Calculated properties

| Crystal | Space group | System | measured | Functional | Remark | Result |
|---|---|---|---|---|---|---|
| BaCu2SnSe4 | Ama2, orthorhombic | - | - | r²SCAN | - | r2SCAN high-frequency relative permittivity 8.66 |
| Er3Tl | Pnma, orthorhombic | - | - | r²SCAN | 4f moments left out | magnetic moment per atom 0.47 μB/atom |
| B3 BeTe | - | - | refractive index = 2.65 (at 589 nm) | HSE06, of the electrons alone, at long wavelengths | - | optical birefringence 0.000; index of refraction (n) 2.609 |
| In5P3Te3 | Pmm2 | - | - | r²SCAN | - | crystal density 5.21 g cm⁻³; E_compound − E_competing phases 20 meV per atom; cohesive energy (E_coh) 3.03 eV per atom; electronic density of states at the Fermi level N(E_F) 0.01 per eV per atom |
| hexagonal WC | P-6m2 | - | density = 15.5 g/cm³ (ceramic, true specific gravity) | r²SCAN | - | crystal density 15.57 g cm⁻³; E_compound − E_competing phases -152 meV per atom; electronic density of states at the Fermi level N(E_F) 0.136 per eV per atom |
| Tm3B5O12 | Pmna | - | - | r²SCAN | 4f levels left out | calculated bandgap energy 5.98 eV |
| Ba5AlI4 | I4/m, tetragonal | (110)-oriented surface | - | r²SCAN | - | surface energy σ 0.21 J m⁻² |
| MnAl2Si | P42/mnm, tetragonal | (101)-oriented surface, no spin | - | r²SCAN | may be polar | surface energy σ 1.89 J m⁻² |
| CdPo | F-43m, cubic | - | volume = 37.01 Å³/atom (diffraction) | r²SCAN | - | V/N 38.6 Å³ per atom |
| LiInTe2 | I-42d, tetragonal | (100)-oriented surface | - | r²SCAN+rVV10 | perhaps lowered by a distortion | surface energy σ 0.52 J m⁻² |
| ZnInAlSe4 | I-4 | (101) surface | - | r²SCAN+rVV10 | may be polar | surface energy σ 0.59 J m⁻² |
| phenakite (Be2SiO4) | - | temperature: 300 | - | HSE | - | lattice thermal conductivity along the most conductive direction at room temperature from the Boltzmann transport equation with HSE06 80.77 W m-1 K-1; mean lattice contribution to the thermal conductivity at room temperature with all elements monoisotopic (Boltzmann equation, HSE06) 61.49 W m-1 K-1; fractional four-phonon scattering rate Γ_4/Γ_tot of heat-carrying phonons at room temperature from the HSE06 Boltzmann transport equation (BTE) 2.7 %; thermal-conductivity-weighted median phonon mean free path at room temperature from HSE06 BTE calculations 170.0 nm; lattice thermal conductivity along the a axis at room temperature from the Boltzmann transport equation with HSE06 51.09 W m-1 K-1; phononic thermal conductivity κ_ph parallel to the crystallographic b axis at room temperature from the BTE at the HSE06 level 51.09 W m-1 K-1 |
| Nb4MoSe2S2 | C2/m, monoclinic | - | - | r²SCAN | - | incompressibility 133 GPa |
| MgHgSi2As4 | I-4, tetragonal | (100)-oriented surface | - | r²SCAN | - | surface energy σ 0.82 J m⁻² |
| Cr8O21 | P1, triclinic | - | - | r²SCAN+U | - | maximum local moment m_max 2.27 μB; J_s 0.00 T; min(E_non-FM) − E_FM -15 meV per magnetic atom |
| CuIn2PS2 | I-4m2, tetragonal | - | - | rev-vdW-DF2 | - | crystal density 4.68 g cm⁻³; E_compound − E_competing phases 15 meV per atom |
| Sc3SiTe2 | R-3m, rhombohedral | - | - | r²SCAN | - | shear modulus 44 GPa; E 109 GPa |
| Sc3CuSi2 | Pnma, orthorhombic | - | - | r²SCAN+rVV10, from the optical spectrum | - | Drude plasma energy ħω_p 1.88 eV |
| La2MgN2 | I4/mmm, tetragonal | - | - | r²SCAN | - | bandwidth of hyperbolic dispersion 0.97 eV; metric chroma (C*) 15; L* 70; a* (+ red, − green) -3; CIE b* 15; smallest eigenvalue of the plasma frequency tensor 2.37 eV |
| Hf5In | P4/mmm, tetragonal | - | - | r²SCAN | - | incompressibility 109 GPa |
| Li4SrP2 | R-3m, rhombohedral | temperature: 300, mass of: Sr, mass: 31.0 | - | Boltzmann equation in r²SCAN+rVV10, with Sr's mass set to 31 | relaxed again to a volume 8% larger than its try's | relative coherence contribution to the lattice thermal conductivity at room temperature (BTE, r2SCAN, one element's mass changed) 5.11 %; four-phonon scattering fraction for heat-carrying modes at room temperature from the Boltzmann transport equation with r2SCAN and an altered atomic mass for one element 8.6 %; phonon mean free path at 50% cumulative lattice thermal conductivity at room temperature (BTE, r2SCAN, one element's mass changed) 14.9 nm; r2SCAN phonon thermal conductivity in the a direction at room temperature from Boltzmann transport theory with one element's mass artificially altered 5.70 W m-1 K-1; b-axis lattice thermal conductivity at room temperature (BTE, r2SCAN) with the atomic mass of one element changed 5.70 W m-1 K-1; c-axis lattice thermal conductivity at room temperature from the Boltzmann transport equation in r2SCAN with the atomic mass of one element altered 4.27 W m-1 K-1 |
| α-Cu3V2O8 | P-1 | - | - | r²SCAN+U | - | calculated smallest valence-to-conduction band separation at the same k-point 1.17 eV |
| ScTi2Co3 | P4/mmm | - | - | r²SCAN+rVV10 | - | maximum local moment m_max 1.34 μB; J_s 0.29 T; magnitude of the spin polarization at the Fermi level 71 %; min(E_non-FM) − E_FM 43 meV per magnetic atom |
| ordered Pd2Sb0.5As0.5 | Cmc21, orthorhombic | - | - | r²SCAN+rVV10 | - | V/N 16.4 Å³ per atom |